Q: What does HSE06 give for tetragonal Pt2YCa [P4/mmm]?
A: The elastic Debye temperature is 226.6 K.

Task: estimate the HSE12 result for trigonal Zn2SrBaSi2 [P-3m1].
Answer: lowest optical phonon at the zone centre (negative if imaginary) 78.08 cm⁻¹

Q: What does HISS give for cubic Zn2Si [Fm-3m]?
A: The highest zone-centre vibration of the computed cell is 317.2 cm⁻¹.

Task: estimate the SevenNet-l3i5 (machine-learned potential) result for orthorhombic AlIn3As2Sb2 [Cmm2] (-1% strain applied along the [010] axis).
Answer: energy relative to the unstrained cell 0.533 meV/atom and uniaxial stress, positive in tension -0.544 GPa

Task: estimate the LDA result for tetragonal SnSiO4 [I-4] (-2.4% strain applied along the [100] axis).
Answer: volume 15.7 Å³/atom

When unstrained AlB2 (hexagonal AlB2-type, P6/mmm) is measured, the highest zone-centre phonon is 980 cm⁻¹ (Raman scattering).
Task: estimate the MACE-MPA-0 (machine-learned potential) result for hexagonal AlB2 [P6/mmm] (-1% strain applied along the [0001] axis) (remark: without LO-TO splitting).
Answer: highest zone-center phonon frequency 633 cm-1

Q: What does HSE06 give for monoclinic Ga3In3Sb2As2P2 [Cm]?
A: The calculated band gap is 0.59 eV.

Q: What does PBEsol give for Ta2CrCo [Fm-3m] (on the lattice of Ta2CrRu) (remark: without LO-TO splitting)?
A: The highest zone-center phonon frequency is 246 cm-1.

Task: estimate the HSE06+D3 result for Li2SnI6 [R-3].
Answer: calculated band gap 1.94 eV

Task: estimate the PBEsol result for NaCl-type AgI.
Answer: highest zone-centre vibration of the computed cell 109.4 cm⁻¹

Task: estimate the mBEEF result for rhombohedral BiCaSrBr [R3m].
Answer: volume 36.5 Å³/atom

Task: estimate the r2SCAN result for trigonal Zn2Ni2NbTi [P-3m1] (at a pressure of 20 GPa).
Answer: lowest optical phonon at the zone centre (negative if imaginary) 107.6 cm⁻¹

In the lab, unstrained MnB2 (AlB2 type, P6/mmm) shows a saturation moment per atom of 0.0833 μB (bulk magnetic measurements).
Task: estimate the OFR2 result for AlB2-type MnB2 [P6/mmm] (applied [0001]–[11-20] shear of +3.38%).
Answer: net magnetic moment 0.00 μB/atom

Q: What does PET-OMAD-S (machine-learned potential) give for cubic ScLiCs2Cl6 [Fm-3m]?
A: The formation energy is -2.14 eV/atom.

Task: estimate the r²SCAN+rVV10 result for rhombohedral Mo3CrZrTi [R3m].
Answer: calculated band gap 0.00 eV

Task: estimate the PBEsol result for cubic Sc4P3S [Pm-3m].
Answer: density of states within about 0.4 eV of the Fermi level 0.227 states/eV per atom, shear modulus (Hill average) 71.83 GPa, Young's modulus (Hill average) 176.2 GPa, highest zone-centre vibration of the computed cell 344.0 cm⁻¹, energy of mixing from ScS and ScP in the Fm-3m structure -52.05 meV/atom and Poisson's ratio (Hill average) 0.227

Q: What does r2SCAN give for trigonal YKS2 [P-3m1]?
A: The onset of strong absorption (10 per μm) is 3.611 eV, the reflectance at 589 nm is 15.83 %, the refractive index at 589 nm is 2.321, the extinction coefficient at 589 nm is 0.000, the refractive index at 193 nm is 2.560 and the extinction coefficient at 193 nm is 1.598.

Task: estimate the r2SCAN result for orthorhombic AlCuMg [Imma] (at a pressure of 15 GPa).
Answer: lowest optical phonon at the zone centre (negative if imaginary) 125.4 cm⁻¹

Task: estimate the LDA result for Pd3PtAu2In6 [Immm].
Answer: density of states within about 0.4 eV of the Fermi level 0.283 states/eV per atom

Q: What does LDA give for tetragonal In2Ni4Ti4SbP [I-4] (remark: doubtful: it includes the strain energy of another functional's geometry)?
A: The formation energy is -0.57 eV/atom.

Q: What does LDA give for orthorhombic TiZrSi4 [Amm2]?
A: The calculated band gap is 0.00 eV.

Task: estimate the HSE06 result for tetragonal PbRbI3 [I4/mcm].
Answer: calculated band gap 2.10 eV

Task: estimate the LDA result for orthorhombic CuMo3Ti4 [Pmmm].
Answer: density of states within about 0.2 eV of the Fermi level 1.102 states/eV per atom

Q: What does PBEsol give for trigonal TiHf3C2Si2 [P3m1]?
A: The elastic constant C33 is 308.0 GPa, the elastic constant C44 is 137.3 GPa, the Poisson's ratio (Hill average) is 0.231, the longitudinal speed of sound in a polycrystal is 5.834 km/s, the transverse speed of sound in a polycrystal is 3.449 km/s and the elastic Debye temperature is 466.2 K.

Q: What does PET-OMat-S (machine-learned potential) give for rhombohedral HfMgSe3 [R-3] (remark: without LO-TO splitting)?
A: The highest zone-center phonon frequency is 228 cm-1.

Task: estimate the vdW-DF2 result for trigonal Bi4SnS7 [P-3m1] (+1.2% strain applied along the [11-20] axis).
Answer: volume 29.0 Å³/atom

Task: estimate the HSE06+D3(BJ) result for VSn2S3Se3 [R3] (-1.2% biaxial strain in the (0001) plane).
Answer: density of states within about 0.2 eV of the Fermi level 0.214 states/eV per atom, energy relative to the unstrained cell 3.240 meV/atom and mean in-plane stress, positive in tension -2.036 GPa

Task: estimate the PBEsol result for L21 InCu2Zr (at a pressure of 8 GPa) (remark: without LO-TO splitting).
Answer: highest zone-center phonon frequency 214 cm-1

Q: What does HSE06 give for Ca2Pt3Zn [R-3m]?
A: The formation energy is -0.99 eV/atom.

Task: estimate the HISS result for tetragonal SnCoCa [P4/nmm].
Answer: density of states within about 0.2 eV of the Fermi level 0.355 states/eV per atom, spin polarisation near the Fermi level 8.76 % and largest spin moment on one atom 1.974 μB

Q: What does LDA give for orthorhombic ScSbO4 [Cmmm] ((010)-plane biaxial strain: -2%)?
A: The calculated band gap is 1.75 eV.

Q: What does PBEsol give for tetragonal MgIr3V2 [P4/mmm]?
A: The density of states within about 0.2 eV of the Fermi level is 0.930 states/eV per atom, the shear modulus (Hill average) is 108.7 GPa, the Young's modulus (Hill average) is 279.4 GPa, the elastic constant C11 is 399.5 GPa, the elastic constant C12 is 123.3 GPa and the elastic constant C13 is 158.6 GPa.